First-principles data

Crystal  Space group  Case  experimental value  Method  Remark  Theoretical bandgap [eV]
CsGa5S8 (cesium gallium sulfide)  #12  -  -  DFT-HSE06  -  2.82
Pb2SeTe  -  sheet  -  DFT-HSE06  -  1.40
ZnCa2NSb  #11  (100) in-plane biaxial strain of -1%  -  SCAN0  -  1.62
PbZrO3 (lead zirconium oxide)  #38  -  -  DFT-HSE06  -  3.68
CsRb2TcO4 (cesium rubidium technetium oxide)  #121  -  -  DFT (LDA)  doubtful: the cells may be in different spin or electronic states, so their differences needn't come from the stated change  0.42
Mn4GaC2As  P-6m2  at 1.5 GPa  -  SCAN  -  0.00
C4F12O5Sb2  #15  pressure: 1 GPa  -  HSE06+D3(BJ)  -  6.28
intermetallic Re3FeCo4  #139  -  -  DFT-PBEsol  -  0.00
intermetallic Nb4Mo3Ir2  #164  -  -  DFT-PBEsol  -  0.00
IrGe (iridium germanide)  #62  -  band gap 0 eV (a metal, no gap)  vdW-DF2  -  0.00
intermetallic UAl3  #221  +1.5% uniaxial deformation along [001]  unstrained UAl3 (Pm-3m): band gap 0 eV (a metal, no gap)  DFT (LDA)  not the ground state  0.00
Pt3SnS3Se5  #6  (001) in-plane biaxial strain of +1%  -  HSE06+D3(BJ)  -  0.66
C4H12I4N2  #2  -  -  M06-2X  -  5.10
ordered Mg0.6Hg0.2Zn0.2S  #160  (11-20) in-plane biaxial strain of +0.5%  -  DFT-PBEsol  -  1.14
Ag2CaGe (silver calcium germanide)  #225  -  -  DFT (LDA)  -  0.00
C8H8Cl4  #14  -  -  HSE06+D3  -  5.02
Be5Cd3S4Se4  #156  pressure: 8 GPa  -  TASK  -  1.69
ordered AlP0.8Sb0.2  #160  uniaxial strain ∥ [0001]: +1.5%, transverse dimensions constant  -  OFR2  doubtful: the gap is so narrow that the bands may be crossed or inverted  0.14
ordered Y3Sc0.5In0.5N4  #10  +1.6% uniaxial deformation along [100]  -  evGW0@r2SCAN  -  1.08
layered perovskite MoSr2O4  #139  under +1.2% shear between [110] and [001]  unstrained MoSr2O4 (I4/mmm): band gap 0 eV (a metal, no gap)  DFT-r2SCAN  -  0.00
spinel Ge3N4  -  (110) in-plane biaxial strain of -0.8%  -  DFT-HSE06  -  3.43
Ag2PbBaTe2F2  #99  -  -  CAM-B3LYP  -  4.15
ordered MnIn0.2Al0.8  #123  -  -  PBEsol+DMFT  -  0.00
GaSc3Se3S3  #146  cell parameters taken from Sc3InSe3S3  -  DFT-HSE06  -  1.68